{"compound": "NaCrF4", "space_group": "P2/m", "method": "DFT-PBEsol", "magnetic moment [μB/atom]": 0.50}
{"compound": "Cu3InGa2S3Se3", "space_group": "P31m", "method": "PET-MAD-S 1.6 (machine-learned potential)", "polycrystalline shear wave velocity [km/s]": 2.129, "ΘD (elastic) [K]": 256.8}
{"compound": "Ag3O4", "space_group": "P21/c", "system": "Au_Ag (site 2 of 2), doped with 16.7% gold", "method": "DFT-PBEsol", "unit-cell parameter a [Å]": 3.696, "lattice constant c [Å]": 5.660}
{"compound": "Ti2Ag", "space_group": "I4/mmm", "method": "DFT-PBEsol", "remark": "doubtful: it includes the strain energy of another functional's geometry", "enthalpy of formation [eV/atom]": -0.07, "experimental value": "formation enthalpy = -6.901 kJ/mol (powder, direct synthesis calorimetry)"}
{"compound": "TiVSi4", "space_group": "Amm2", "system": "(010) surface, 3.5 Å film", "method": "PW91", "workfunction [eV]": 4.57}
{"compound": "Ga2AlN3", "space_group": "Immm", "method": "DFT-PBEsol", "unit-cell parameter a [Å]": 2.947, "b lattice parameter [Å]": 4.166, "lattice constant c [Å]": 8.844}
{"compound": "TiNb3C2N2", "space_group": "P-6m2", "system": "(11-20) face, film thickness 4.6 Å", "method": "DFT-PBE", "workfunction [eV]": 3.80}
{"compound": "La2YLuO6", "space_group": "P3m1", "system": "(11-20) face, film thickness 3.8 Å", "method": "DFT-PBE", "mean nearest-neighbor separation [Å]": 2.169, "vertical distance between the film's topmost and bottommost nuclei [Å]": 2.612, "shortest interatomic distance d_min [Å]": 2.113}
{"compound": "InGaAl10As12", "space_group": "Amm2", "method": "DFT-PBEsol", "hardness (Vickers, empirical estimate) [GPa]": 5.834, "longitudinal wave velocity of the polycrystalline aggregate [km/s]": 5.503, "polycrystalline shear wave velocity [km/s]": 3.095, "ΘD (elastic) [K]": 359.4}
{"compound": "SrCu2Sb2", "space_group": "P4/nmm", "system": "Vac_Sb^× (5-fold site), cell size N_atoms = 30", "method": "optB88-vdW", "near-Fermi-level density of states (DOS, window half-width ≈ 0.4 eV) [states/eV per atom]": 0.283}
{"compound": "zinc-blende SiGe", "space_group": "F-43m", "system": "(110) surface, 4.0 Å film, hydrogen-capped", "method": "DFT-PBE", "γ (relative to bulk and molecular H2) [J/m^2]": 0.213}
{"compound": "Hf2Ti4C3N3", "space_group": "P1", "system": "F substituting for C (site 3 of 3), 1 in 6", "method": "DFT (r2SCAN)", "near-Fermi-level density of states (DOS, window half-width ≈ 0.4 eV) [states/eV per atom]": 0.345}
{"compound": "TiNi2Al", "space_group": "Fm-3m", "system": "Vac_Ti^×, pure-element reservoirs, 32-atom supercell", "method": "WC", "remark": "doubtful: it includes the strain energy of another functional's geometry", "defect formation energy [eV]": 2.96}
{"compound": "Na2TaNbO6", "space_group": "R3", "method": "DFT-PBEsol", "electron effective mass m* [m₀]": 0.61}
{"compound": "Ge2Sn3", "space_group": "C2/m", "system": "As substituting for Ge (site 1 of 2), 1 in 12", "method": "DFT-PBEsol", "unit-cell parameter a [Å]": 7.646, "b lattice parameter [Å]": 4.409, "lattice constant c [Å]": 18.15, "average of the 4 shortest interatomic distances from the doping site [Å]": 2.669, "relative variation of the volume per atom [%]": 0.556}
{"compound": "zinc-blende InN", "system": "(110) face, film thickness 14.3 Å", "method": "DFT-PBE", "conduction band minimum below the vacuum level [eV]": 4.88, "experimental value": "InN (P63mc): electron affinity = 5.8 eV (approximate)"}
{"compound": "GeCr2SiTe6", "space_group": "R3", "method": "MACE-MPA-0+D3(BJ) (machine-learned potential)", "G_Hill [GPa]": 17.75, "modulus of elasticity (Hill average) [GPa]": 44.19, "C11 [GPa]": 92.58, "C12 [GPa]": 31.48, "C13 [GPa]": 13.46, "C33 [GPa]": 23.24}
{"compound": "Mg2PCl", "space_group": "P-6m2", "system": "O substituting for Cl, 1 in 8", "method": "DFT-PBEsol", "remark": "doubtful", "total spin moment ms of the cell [Bohr magnetons]": 0.480, "largest on-site spin moment [Bohr magnetons]": 0.025}
{"compound": "rosiaite-type CaSb2O6", "system": "(11-20) face, film thickness 10.5 Å", "method": "DFT-PBE", "conduction band minimum below the vacuum level [eV]": 5.31}
{"compound": "rock-salt CdTe", "space_group": "Fm-3m", "method": "DFT (LDA)", "remark": "doubtful", "near-Fermi-level density of states (DOS, window half-width ≈ 0.4 eV) [states/eV per atom]": 0.390}
{"compound": "Hf2ZrSnO8", "space_group": "Cm", "method": "DFT-PBE", "remark": "doubtful", "harmonic average of the effective mass of holes over crystal directions [m₀]": 3.345}
{"compound": "Cu2STe", "space_group": "P4mm", "system": "Sb_S, doped with 12.5% antimony", "method": "DFT (LDA)", "near-Fermi-level density of states (DOS, window half-width ≈ 0.4 eV) [states/eV per atom]": 0.495}
{"compound": "CsCaBr3", "space_group": "P63/mmc", "system": "(10-10) surface, 13.4 Å film", "method": "PBE0@PBE", "calculated direct band gap [eV]": 6.577}
{"compound": "CrO3", "space_group": "Ama2", "method": "DFT (LDA)", "calculated largest gap near EF [eV]": 1.964, "calculated energy gap between occupied and unoccupied states [eV]": 1.964, "experimental value": "band gap = 2.0 eV"}